Simulation summary

| Crystal | Symmetry | Functional | Lattice constant a [angstrom] | Cell length b [angstrom] | Lattice parameter c [angstrom] | β (conventional cell) [degrees] | lab value |
|---|---|---|---|---|---|---|---|
| Ag4HgGe2S7 | Cc | r²SCAN | 17.63 | 6.815 | 10.59 | 92.82 | a = 17.455, b = 6.809, c = 10.534 Å (on the paper's own axes) |